{"compound": "MoNbCN", "space_group": "P4/mmm", "method": "DFT-LDA", "electronic density of states near the Fermi level (within about 0.4 eV) [states/eV per atom]": 0.580}
{"compound": "Ba2AgAuIn", "space_group": "Pmmm", "method": "DFT-LDA", "electronic density of states near the Fermi level (within about 0.4 eV) [states/eV per atom]": 0.615}
{"compound": "CH5NSe2", "space_group": "Pc", "system": "at 4 GPa", "method": "rVV10", "calculated direct band gap [eV]": 0.650}
{"compound": "W", "space_group": "Pm-3n", "system": "-1.5% uniaxial strain along [110]", "method": "GGA-PBEsol", "mean atomic volume [Å^3/atom]": 15.9, "experiment": "unstrained W (Pm-3n): volume = 16.42 Å³/atom (diffraction)"}
{"compound": "Ga2Au2Pt3", "space_group": "R-3m", "method": "HSE", "remark": "without LO-TO splitting", "highest-frequency Γ mode without LO–TO splitting [cm-1]": 214}
{"compound": "bismuth orthotantalate (BiTaO4)", "space_group": "P2/c", "method": "HSE", "calculated direct band gap [eV]": 3.918, "hole eff. mass (directional harmonic avg.) [m_e]": 0.802, "experiment": "BiTaO4 (P-1): band gap = 3.06 eV (powder, UV-vis diffuse reflectance)"}
{"compound": "Bi6Se4S2Te3", "space_group": "Cm", "method": "PBE0", "calculated direct band gap [eV]": 2.275}
{"compound": "YbLiTe2", "space_group": "Imma", "method": "HSE", "E − E(R-3m ordering) [meV per atom]": 55.22}
{"compound": "Sr2CrTaO6", "space_group": "Fm-3m", "system": "spins ferromagnetic", "method": "r2SCAN0", "calculated E_gap [eV]": 5.15}
{"compound": "Pd6FeHf", "space_group": "P4/mmm", "system": "-2.4% biaxial strain in the (001) plane, other dimensions held", "method": "DFT-LDA", "net magnetization [Bohr magnetons per atom]": 0.54}
{"compound": "HgCdZn3SeTe4", "space_group": "Pm", "system": "+1.5% uniaxial strain along [010]", "method": "HSEsol", "calculated direct band gap [eV]": 0.652}
{"compound": "SrMnIn3", "space_group": "Pm-3m", "system": "+1% uniaxial strain along [001]", "method": "PBEsol+DMFT", "calculated E_gap [eV]": 0.00}